CaLi2SiSTe3 in Cm | r2SCAN meta-GGA | V/N: 26.8 Å³/atom
SiC in P-4m2 | DFT (PBEsol) | V/N: 10.5 Å³/atom [experiment: SiC (R3m): volume = 10.36 Å³/atom (diffraction)]
Ga3B4P7 in I-4m2, under biaxial strain of -1% in the (100) plane | r2SCAN meta-GGA | V/N: 14.8 Å³/atom
K2MgGeTe4 in I-42m | vdW-DF2 | V/N: 36.4 Å³/atom
Zr5VAu2 in P-4m2 | r2SCAN meta-GGA (remark: not the ground state) | V/N: 20.1 Å³/atom
La2O2Se in P-3m1 | DFT (PBEsol) | V/N: 20.1 Å³/atom [experiment: volume = 20.44 Å³/atom (diffraction)]
Te in R-3 | r2SCAN meta-GGA (remark: doubtful: two programs disagree under PBEsol) | V/N: 36.9 Å³/atom [experiment: Te (P3121): volume = 34.00 Å³/atom (diffraction)]
C54 TiSi2 in Fddd | DFT (PBEsol) | V/N: 13.8 Å³/atom [experiment: volume = 14.14 Å³/atom (diffraction)]
Sc4Ti2MgZnN2 in I4/mmm | DFT (PBEsol) | V/N: 16.0 Å³/atom
zinc-blende MgTe, -1% uniaxial strain parallel to [110] | r2SCAN meta-GGA | V/N: 33.6 Å³/atom [experiment: unstrained MgTe (P63mc): volume = 33.00 Å³/atom (diffraction)]
wurtzite ZnSe in P6_3mc, +1% uniaxial strain parallel to [11-20] | PBEsol+U | V/N: 22.6 Å³/atom [experiment: unstrained ZnSe (P63mc): volume = 22.39 Å³/atom (diffraction)]
AlB2N3 in P-4m2, under biaxial strain of +1.5% in the (001) plane | DFT (PBEsol) | V/N: 7.4 Å³/atom
Cu2CdSiSTeSe2 in Cm | PET-OMat-S (machine-learned potential) | V/N: 23.4 Å³/atom
B3P2Sb in Imm2 | MS-B86bl | V/N: 13.6 Å³/atom
MgCd2Te3 in P-3m1 | PET-OMAD-S (machine-learned potential) | V/N: 26.6 Å³/atom
YNiHgSi2 in I-4m2 | SOGGA | V/N: 16.8 Å³/atom